Calculated properties

Calculations on Pd₂Cu₂Sn (C2/m) (+3% biaxial strain in the (001) plane, other dimensions held) with WC+SOC yield an electronic density of states near the Fermi level (within about 0.2 eV) of 0.419 states/eV per atom.
Calculations on Ca₂MoSeO₈ (I-4) with HSE yield a calculated E_g of 5.54 eV.
With r²SCAN, we obtain for Co₂Au₅Si (Pbam) an electronic density of states near the Fermi level (within about 0.4 eV) of 0.484 states/eV per atom, a spin polarization near the Fermi level of -40.49 % and a largest atomic spin magnetic moment of 1.554 Bohr magnetons.
Calculations on HfCr₄In₃ (P4/mmm) with GGA-PBEsol yield a lowest Γ-point phonon frequency excluding acoustic modes (imaginary reported as negative) of 74.14 cm^-1.
Calculations on NbPt₂Co (P4/mmm) with r²SCAN yield a calculated E_g of 0.00 eV.
Calculations on CO2 (Fm-3m) (at 6 GPa) with DFT-LDA yield a calculated E_g of 0.00 eV.
With vdW-DF-cx, we obtain for Cs2PbF2Br4 (C2/m) a cell volume per atom of 32.3 A^3/atom.
With GGA-PBEsol, we obtain for Mg₂YIn₃ (Cmmm) a cell volume per atom of 23.0 A^3/atom.
With PET-OMAD-S+D3(BJ) (machine-learned potential), we obtain for AgSbS₁₆F₆ (C2/c) (at 0.5 GPa) a lowest Γ-point phonon frequency excluding acoustic modes (imaginary reported as negative) of -27.35 cm^-1.
Calculations on CsH₃Cu₂S₂O₁₀ (C2/m) with SevenNet-0 (machine-learned potential) yield a bulk modulus B_0 of 20 GPa.
With GGA-PBEsol, we obtain for Ta₃WGe₃ (R3m) a cell volume per atom of 16.4 A^3/atom.
Calculations on Gd2CN2O2 (P-3m1) with GGA-PBEsol yield an a-axis length of 3.754 Å, a lattice constant c of 8.168 Å, a ρ_calc of 6.437 g/cm³, an average nearest-neighbor distance of 1.818 Å, a minimum first-shell coordination distance d_min of Gd of 2.255 Å and a maximum distance from Gd to its first-shell neighbors of 2.575 Å. When it is measured, a = 3.781 Å (powder X-ray diffraction).
With r²SCAN, we obtain for NiPdSi2 (Pmc21) (remark: doubtful: the average over energy may be far from the value at the Fermi level itself, and can even change the other way) an electronic density of states near the Fermi level (within about 0.2 eV) of 0.235 states/eV per atom.
Calculations on ZnO (zinc oxide) (P3m1) (+1.2% biaxial strain in the (0001) plane) with r²SCAN yield a reflectance at 589 nm of 12.49 %, a refractive index at 589 nm of 2.038, an optical constant k at λ = 589 nm of 0.294, a refractive index at 193 nm of 2.011 and an optical constant k at λ = 193 nm of 0.434. In experiments on unstrained ZnO (hexagonal, P63mc), the refractive index is 2.02 (anisotropic).
Calculations on KZnInCl6 (P312) with GGA-PBEsol yield a second-order elastic constant C33 of 17.89 GPa, a second-order elastic constant C44 of 7.87 GPa, a ν (Hill average) of 0.315, a polycrystalline longitudinal elastic wave velocity v_l of 3.251 km s⁻¹, a speed of sound (shear waves, polycrystal) of 1.691 km s⁻¹ and an elastic Debye temperature θ_D of 187.1 K.
With vdW-DF-cx, we obtain for YZrSbO₆ (P-31m) (remark: doubtful: it includes the strain energy of another functional's geometry) a relative energy vs. P312 ordering of -5.866 meV/atom.
Calculations on CuC₂N₃ (copper(I) dicyanamide) (Pnma) with GGA-PBEsol (remark: doubtful) yield a hole effective mass m_h* harmonically averaged over directions of 1.112 m0.
Calculations on Co₄NiPt₄Cu (Cm) (at 6 GPa) with r²SCAN yield an electronic density of states near the Fermi level (within about 0.2 eV) of 0.805 states/eV per atom, a spin polarization near the Fermi level of -60.29 % and a largest atomic spin magnetic moment of 2.127 Bohr magnetons.
Calculations on Sr6SbP5 (P31m) (on the lattice of Ca6SbP5) with B3PW91 yield a calculated E_g of 1.50 eV.
Calculations on LaSc₆AlN₈ (C2/m) with r²SCAN yield a ρ_calc of 4.710 g/cm³, an average nearest-neighbor distance of 2.154 Å, an a-axis length of 10.25 Å, a lattice parameter b of 4.636 Å, a lattice constant c of 9.036 Å and a β (conventional cell) of 115.9 deg.
Calculations on BiPOS₂ (P4/nmm) with r2SCAN+D3(BJ) yield an a-axis length of 3.725 Å, a lattice constant c of 12.99 Å, a ρ_calc of 5.897 g/cm³, an average nearest-neighbor distance of 2.271 Å, a minimum first-shell coordination distance d_min of S of 2.064 Å and a maximum distance from S to its first-shell neighbors of 2.645 Å.
Calculations on Cs₃TlF₆ (I4/mmm) with GGA-PBEsol yield a strong-absorption edge at α = 10 × 10⁴ cm⁻¹ of 4.614 eV, a reflectance at 589 nm of 5.681 %, a refractive index at 589 nm of 1.626, an optical constant k at λ = 589 nm of 0.000, a refractive index at 193 nm of 1.575 and an optical constant k at λ = 193 nm of 0.289.
Calculations on Hg7O3Cl2 (Pbcm) (-2% biaxial strain in the (001) plane) with DFT-LDA (remark: doubtful: it relaxed to a cell whose proportions differ from the given one's by over 8%) yield a cell volume per atom of 21.0 A^3/atom. Measurements on unstrained Hg7O3Cl2 (Pbcm) find a volume of 22.09 Å³/atom (diffraction).
Calculations on MnPtCo₄ (Cmmm) with PET-OMat-S (machine-learned potential) yield a bulk modulus B_0 of 169 GPa.